DFT results

When Sr2AuZn [Amm2, orthorhombic] is calculated with r2SCAN+rVV10, the mean atomic volume is 30 Å^3/atom.
When half-Heusler LiAlSi is calculated with r2SCAN, the mean atomic volume is 17 Å^3/atom. As measured, it has a volume of 17.38 Å³/atom (diffraction).
We ran r2SCAN on Hf3InN [Pm-3m, cubic] and found that its mean atomic volume is 18 Å^3/atom.
We ran r2SCAN+rVV10 on KMgSb [P4/nmm] and found that its mean atomic volume is 31 Å^3/atom. In experiments on it, the volume is 31.65 Å³/atom (diffraction).